First-principles data

Pb3 S2 Sn1 Te2 (space group P4/mmm, No. 123) was studied in PET-OMat-S (machine-learned potential), where its bulk modulus equals 47 GPa.
Within DFT-PBEsol, C1 O3 Tl2 (space group P63/mcm, No. 193) is found to have a mean electron mass of 0.34 electron masses.
rock-salt AlAs (space group Fm-3m) was studied in DFT-PBE, where its volume equals 18.7 Å³ per atom. When AlAs (F-43m) is measured, the volume is 22.67 Å³/atom (diffraction).
Ge2 La1 Lu1 Mg1 (space group Cmmm, No. 65) was studied in SevenNet-l3i5 (machine-learned potential) (remark: without LO-TO splitting), where its top optical phonon equals 217 cm⁻¹.
AlYO3 (space group P3m1) (+2% biaxial strain in the (0001) plane, other dimensions held) was studied in DFT-PBEsol, where its mean distance to the nearest neighbour equals 1.975 Å, its shortest distance from Al to its first shell of neighbours equals 1.773 Å and its longest distance from Al to its first shell of neighbours equals 1.965 Å.
ZnCrSi (space group C2) was studied in DFT-PBEsol, where its density equals 6.433 g/cm³, its mean distance to the nearest neighbour equals 2.413 Å, its lattice constant a equals 4.575 Å, its lattice constant b equals 7.863 Å, its lattice constant c equals 6.265 Å and its β of the conventional cell equals 91.40 °.
Within DFT (LDA), Ge3 Sn1 (space group P3m1, No. 156) (ε_biax = +0.8% in the (0001) plane) is found to have a calculated band gap of 0.00 eV.
Within SevenNet-0 (machine-learned potential), As1 Ga1 In2 Li4 (space group R-3m, No. 166) (uniaxial [11-20] strain of +0.8%) is found to have an energy relative to the unstrained cell of -0.191 meV/atom and a uniaxial stress, positive in tension of -0.299 GPa.
PbZnSe2 (space group R-3m) was studied in SevenNet-0 (machine-learned potential) (remark: without LO-TO splitting), where its top optical phonon equals 157 cm⁻¹.
O8 Si3 Sn1 (space group C2/m, No. 12) (shear strain of +3% between the [100] and [010] directions) was studied in DFT (LDA), where its hole mass (harmonic mean over directions) equals 1.427 m_e.
Within DFT (LDA), Mo1 S8 Ta1 W2 (space group P-6m2, No. 187) (ε_biax = +0.5% in the (0001) plane) is found to have a density of states within about 0.4 eV of the Fermi level of 0.176 states/eV per atom.
O2 Ti1 (space group P63/mmc, No. 194) was studied in DFT (LDA), where its mean electron mass equals 0.95 electron masses. Experiment gives O2 Ti1 (anatase, I41/amd) an electron mass of 1 m_e (smallest effective mass, slightly oxygen-deficient).
Within GLLB-SC, Ge3 N8 Si3 (space group C2, No. 5) is found to have a mean electron mass of 0.33 electron masses.
Within DFT-PBEsol, ZrSnS4 (space group Cmmm) (on the lattice of VSnS4) is found to have a mean distance to the nearest neighbour of 2.437 Å and a mean distance from the Zr site to its 6 nearest neighbours of 2.444 Å.
Fe1 O3 S1 Sc2 (space group P-6m2, No. 187) was studied in DFT-PBEsol (remark: doubtful), where its density of states within about 0.2 eV of the Fermi level equals 0.218 states/eV per atom and its spin polarisation near the Fermi level equals -61.85 %.
Ge1 Pb1 S1 Se1 (space group Pmn21, No. 31) (shear strain of +3% between the [001] and [100] directions) was studied in DFT-PBE, where its hole mass (harmonic mean over directions) equals 0.492 m_e.
Within DFT-r2SCAN, Cd2 S1 Se2 Zn1 (space group Cm, No. 8) (ε_biax = +1% in the (100) plane) is found to have a longest distance from S to its first shell of neighbours of 2.578 Å and a strain normal to the (100) plane of -1.162 %.
Within rVV10, Mo1 S1 Te3 W1 (space group P3m1, No. 156) (uniaxial [1-100] strain of +1%) is found to have a volume of 24.5 Å³ per atom.
Mn3 N1 Rh1 (space group Pm-3m, No. 221) (P = 12 GPa) was studied in PBE+rVV10L, where its density of states within about 0.2 eV of the Fermi level equals 1.288 states/eV per atom.
Within DFT-PBEsol, Al1 Mo1 V1 (space group I4mm, No. 107) is found to have a volume of 14.6 Å³ per atom.
Cd1 O2 Zn1 (space group R3m, No. 160) was studied in DFT-PBEsol, where its volume equals 13.9 Å³ per atom.
Ba4 Ca1 O5 (space group I4/mmm, No. 139) (ε_biax = +1.6% in the (100) plane) was studied in PET-OMat-S+D3(BJ) (machine-learned potential), where its energy relative to the unstrained cell equals 3.964 meV/atom and its mean in-plane stress, positive in tension equals 1.899 GPa.
C4 Hf1 Si2 Ti1 (space group P3m1, No. 156) (ε_biax = -1.5% in the (0001) plane) was studied in B3LYP, where its calculated smallest direct gap equals 2.299 eV.
Within rVV10, Ag1 O7 P2 Sc1 (space group I-4m2, No. 119) (P = 2.5 GPa) is found to have a volume of 10.7 Å³ per atom.
Fe2 Ni3 Pt3 (space group P-4m2, No. 115) (ε_biax = -1% in the (001) plane) was studied in DFT-PBE, where its calculated band gap equals 0.00 eV.
Within DFT-PBE, a two-dimensional crystal of Cd1 I4 Zn1 is found to have an ionization potential of 6.27 eV.
gamma-TiAl (space group P4/mmm, No. 123) (P = 3 GPa) was studied in DFT-PBE, where its volume equals 15.8 Å³ per atom.
Within PET-OMat-S+D3(BJ) (machine-learned potential), Hf3Si3N8 (space group R-3m) is found to have a volume of 10.7 Å³ per atom.
Ag3 Cu3 Sn2 (space group Pm, No. 6) (ε_biax = -2% in the (001) plane) was studied in DFT-PBEsol, where its density of states within about 0.2 eV of the Fermi level equals 0.251 states/eV per atom, its energy relative to the unstrained cell equals 5.000 meV/atom and its mean in-plane stress, positive in tension equals -2.383 GPa.
In4PAsSb2 (space group R3m) was studied in DFT-PBEsol (remark: without LO-TO splitting), where its top optical phonon equals 294 cm⁻¹.
Within DFT-PBEsol, Ba1 Cd1 O1 S1 (space group Cmcm, No. 63) is found to have a volume of 21.0 Å³ per atom.
Within rigid-ion Morse (force field), MgZnSn2O6 (space group R3) (-1% biaxial strain in the (0001) plane) is found to have a volume of 11.2 Å³ per atom.